With PBE+D3(BJ), we obtain for ordered In0.75Ga0.25P (#25) (+1.5% biaxial strain in the (001) plane) a hole mass (harmonic mean over directions) of 0.150 m_e.

With PET-OMat-S+D3(BJ) (machine-learned potential), we obtain for Cs3LiGe4 (Pnma) a volume of 34.4 Å³ per atom.

With MACE-MPA-0 (machine-learned potential), we obtain for Hg5SeTe4 (R3m) (remark: without LO-TO splitting) a top optical phonon of 147 cm⁻¹.

Calculations on Mg3As2 (trimagnesium diarsenide) (#224) with SevenNet-0 (machine-learned potential) yield a volume of 24.1 Å³ per atom. In experiments on it, the volume is 22.70 Å³/atom (diffraction).

With r2SCAN meta-GGA, we obtain for MgCuO2 (#40) a density of states within about 0.4 eV of the Fermi level of 0.409 states/eV per atom, a spin polarisation near the Fermi level of -85.69 % and a largest spin moment on one atom of 0.633 μB.

With DFT (PBE), we obtain for rutile titanium(IV) oxide (#136) (+1.5% biaxial strain in the (001) plane) a lowest optical phonon at the zone centre (negative if imaginary) of -124.0 cm⁻¹, a mean electronic relative permittivity of 7.825 and a long-wavelength refractive index (mean over directions) of 2.797. Experimentally, unstrained TiO2 (rutile, P42/mnm) has an electronic permittivity of 7.33 (low temperature) and a refractive index of 2.8 (at 550 nm, mean index).

With DFT (PBE), we obtain for SnSi11 (#8) (+3% biaxial strain in the (001) plane, other dimensions held) a calculated smallest direct gap of 0.496 eV.

With DFT (PBEsol), we obtain for CoNi2Pd (Cmmm) (on the lattice of CoNi2Cu) a density of states within about 0.2 eV of the Fermi level of 1.280 states/eV per atom, a mean Fermi velocity of 2.540 10⁵ m/s, a spin polarisation near the Fermi level of -75.00 % and a largest spin moment on one atom of 1.828 μB.

Calculations on ZrWN2 (#164) with MACE-MPA-0 (machine-learned potential) yield a bulk modulus of 287 GPa.

Calculations on IrRu3 (#221) with r2SCAN meta-GGA yield an energy of formation of 0.02 eV per atom.

Calculations on TiMoN2 (#164) with DFT (PBEsol) yield a density of states within about 0.2 eV of the Fermi level of 0.264 states/eV per atom.

Calculations on ZnGeSi2O7 (#5) with DFT (PBEsol) yield an energy of formation of -2.25 eV per atom.

With PET-OMat-S+D3(BJ) (machine-learned potential), we obtain for ordered Sb2S1.5Te1.5 (#12) (+1% biaxial strain in the (001) plane) a volume of 28.7 Å³ per atom.

With PET-OMAD-S (machine-learned potential), we obtain for W2MoGeSi5 (Cm) a volume of 13.6 Å³ per atom.

Calculations on Fe3CoPt3Ni5 (#47) with DFT (PBEsol) yield a net moment of 1.25 μB per atom.

With r2SCAN+D3(BJ), we obtain for TaWS2Te2 (#8) (+1% uniaxial strain along [010]) a lattice constant a of 13.03 Å, a lattice constant b of 3.468 Å, a lattice constant c of 5.947 Å, a density of 8.552 g/cm³, a mean distance to the nearest neighbour of 2.531 Å and a shortest distance from W to its first shell of neighbours of 2.422 Å.